Crystal; Symmetry; System; Method; Remark; Result; observed
TlNdSe₂; No. 166; -; hybrid DFT (HSE06); not the ground state; maximum atom-resolved spin moment 2.863 μ_B; -
SnZrS₃Se; No. 156; Ta_Zr defect (site 2 of 2), 1 of 6 replaced; RS-DDH; doubtful; "theoretical widest band gap in the vicinity of the Fermi level 0.334 eV; M_tot per cell 0.500 μ_B; maximum atom-resolved spin moment 0.130 μ_B"; -
PbHgO₃; No. 148; (112̄0) surface plane, 11.6 Å thick layer; hybrid DFT (HSE06); -; ionisation energy 7.37 eV; -
Ir₄YMg; No. 216; -; LAK; -; density of states N(E) averaged over approximately EF ± 0.4 eV 0.795 states/eV per atom; -
HgZn4S3Se2; Imm2; (100) surface, 7.9 Å film; DFT (PBEsol); -; electron affinity (EA) 4.17 eV; -
PtZr₂Ge; -; film with its surfaces parallel to the (010) planes, around 8 Å in thickness, indices relative to the ordered structure's axes, outermost Pt exchanged for Au; HISS; -; theoretical electronic band gap 0.00 eV; -
RhPdSrGe₂; No. 129; neutral V_Rh defect, 30-atom supercell, referenced to the pure elements; SevenNet-l3i5 (machine-learned potential); -; E_f 1.53 eV; -
Rh₂HfLa; No. 123; (110) surface plane, 9.2 Å thick layer; DFT (r2SCAN); -; vacuum work function 3.15 eV; -
PbSn₃In₂Fe₆; No. 44; -; PBEsol+DMFT; not the ground state; "long-time d-shell moment in the paramagnet (maximum over sites) 1.784 μ_B; instantaneous d-shell moment (maximum over sites) 2.307 μ_B; quasiparticle mass enhancement 4.675"; -
Al₂Fe₃Si₃; No. 2; Tl_Al defect (15-fold site), 1 of 8 replaced; DFT (r2SCAN); -; "theoretical widest band gap in the vicinity of the Fermi level 0.367 eV; theoretical energy gap between occupied and unoccupied states 0.367 eV"; undoped Al2Fe3Si3 (P-1): band gap 0.18 eV (polycrystal, Arrhenius plot of resistivity)
La2Pt4AlSi3; C222; -; DFT (PBEsol); -; density of states N(E) averaged over approximately EF ± 0.4 eV 0.557 states/eV per atom; -
TlHF₂; No. 140; (100) surface plane, 8.8 Å thick layer; hybrid DFT (HSE06); -; electron affinity (EA) 2.75 eV; -